Calculated properties

| Crystal | Symmetry | lab value | Functional | Calculated E_gap [eV] |
|---|---|---|---|---|
| AgIn5Se8 | P-42m | band gap = 1.1 eV (polycrystal, UV-vis absorption edge) | evGW0@r2SCAN | 1.2 |
| V2Cr3MoMn6 | I4mm | - | r2SCAN | 0.0 |